First-principles data

ruthenium diboride [Pmmn], -0.5% biaxial strain in the (010) plane by HSE06 → calculated band gap 0.00 eV [measured: unstrained RuB2 (Pmmn): band gap 0 eV (a metal, no gap)]